Calculated properties

Task: estimate the mBEEF result for tetragonal La₅LiS₈ (space group I4̄, #82).
Answer: volume 24 Å³ per atom

Task: estimate the PET-OMat-S (machine-learned potential) result for hexagonal Y₂ZrAl₆ (space group P6/mmm, #191).
Answer: volume 20 Å³ per atom

Q: What does DFT (PBEsol) give for cubic ScCu₄Ga (space group F4̄3m, #216)?
A: The volume is 13 Å³ per atom.

Task: estimate the HSE06 hybrid DFT result for orthorhombic TiNbRu₃Ga (space group Amm2, #38) (+1.5% strain applied along the [001] axis).
Answer: volume 15 Å³ per atom

Task: estimate the DFT-LDA result for monoclinic calcium disulfide (space group C2/c, #15).
Answer: volume 21 Å³ per atom

Task: estimate the DFT (PBEsol) result for rhombohedral HgInPSe (space group R3m, #160).
Answer: volume 27 Å³ per atom

Task: estimate the DFT (PBEsol) result for hexagonal PtCd₅ (space group P6̄m2, #187).
Answer: volume 19 Å³ per atom

Q: What does r2SCAN meta-GGA give for rhombohedral MgHgZn₃Se₅ (space group R3m, #160)?
A: The volume is 25 Å³ per atom.

Task: estimate the PET-OMAD-S (machine-learned potential) result for cubic Ba₂As (space group Fm3̄m, #225).
Answer: volume 39 Å³ per atom
Experimentally, Ba2As (I4/mmm) has a volume of 38.07 Å³/atom (diffraction).

Task: estimate the r2SCAN meta-GGA result for tetragonal CuMg₂GaS₄ (space group I4̄, #82).
Answer: volume 21 Å³ per atom

Q: What does SevenNet-l3i5 (machine-learned potential) give for tetragonal Ba₂RuZnN (space group P4/mmm, #123) (remark: doubtful: it relaxed to a cell whose proportions differ from the given one's by over 8%)?
A: The volume is 26 Å³ per atom.

Task: estimate the r2SCAN meta-GGA result for KMgPCl6 (space group P312) (+1.2% biaxial strain in the (10-10) plane).
Answer: volume 28 Å³ per atom

Task: estimate the DFT (PBEsol) result for orthorhombic Cd₃STe₂ (space group Imm2, #44) (biaxially strained by -2% in the (001) plane).
Answer: volume 30 Å³ per atom

Q: What does DFT (PBEsol) give for rhombohedral ordered AlP₀.₅Sb₀.₅ (space group R3m, #160)?
A: The volume is 25 Å³ per atom.

Q: What does OFR2 give for monoclinic Mg₄NiRh (space group P2/m, #10)?
A: The volume is 16 Å³ per atom.

Task: estimate the DFT (PBEsol) result for tetragonal MgAgZn₂ (space group P4/mmm, #123).
Answer: volume 16 Å³ per atom

Q: What does PET-OMAD-S (machine-learned potential) give for monoclinic CSi₅ (space group P2/m, #10)?
A: The volume is 16 Å³ per atom.

Q: What does SevenNet-0 (machine-learned potential) give for triclinic La₂YScO₆ (space group P1, #1)?
A: The volume is 16 Å³ per atom.

Q: What does PBEsol+D3(BJ) give for hexagonal barium zinc oxysulfide (space group P6₃mc, #186)?
A: The volume is 20 Å³ per atom.
In the lab, BaZnOS (Cmcm) shows a volume of 19.47 Å³/atom (240 K, diffraction).

Q: What does DFT (PBEsol) give for cubic ZrPtGe (space group F4̄3m, #216) (biaxially strained by -4.5% in the (001) plane)?
A: The volume is 18 Å³ per atom.
When unstrained ZrPtGe (Pnma) is measured, the volume is 16.91 Å³/atom (295 K, diffraction).

Task: estimate the optB88-vdW result for chalcopyrite silver thiogallate (space group I4̄2d, #122).
Answer: volume 23 Å³ per atom
Measurements on AgGaS2 (I-42d) find a volume of 21.15 Å³/atom (diffraction).

Task: estimate the PET-OMat-S (machine-learned potential) result for hexagonal YCd₂ (space group P6/mmm, #191).
Answer: volume 25 Å³ per atom
In the lab, YCd2 (P-3m1) shows a volume of 24.09 Å³/atom (diffraction).

Q: What does AM05 give for tetragonal CaPt₂GaSi (space group I4mm, #107)?
A: The volume is 17 Å³ per atom.

Task: estimate the DFT (PBEsol) result for monoclinic CaAs₃ (space group C2/m, #12).
Answer: volume 22 Å³ per atom
In experiments on CaAs3 (P-1), the volume is 22.86 Å³/atom (diffraction).

Task: estimate the TM result for tetragonal Zr₄PdHg (space group P4/mmm, #123).
Answer: volume 21 Å³ per atom

Task: estimate the PET-MAD-S 1.6 (machine-learned potential) result for Rb3TaTe2Po2 (space group Fmm2).
Answer: volume 44 Å³ per atom

Task: estimate the DFT (PBEsol) result for tetragonal GaAl₃P₂Sb₂ (space group P4̄m2, #115).
Answer: volume 24 Å³ per atom

Task: estimate the DFT (PBEsol) result for orthorhombic AsNO (space group I2₁2₁2₁, #24).
Answer: volume 15 Å³ per atom

Q: What does N12 give for Li2Zn3Al (space group R-3m)?
A: The volume is 16 Å³ per atom.

Q: What does DFT (PBEsol) give for tetragonal LiCa₂AsO (space group P4/mmm, #123)?
A: The volume is 17 Å³ per atom.

Task: estimate the DFT (PBEsol) result for triclinic RbLi₂BiBr₃Cl₃ (space group P1, #1) (biaxially strained by -1% in the (100) plane).
Answer: volume 31 Å³ per atom

Q: What does HSE06+D3 give for trigonal InSiS₃ (space group P3̄1m, #162) (biaxially strained by -0.5% in the (0001) plane)?
A: The volume is 22 Å³ per atom.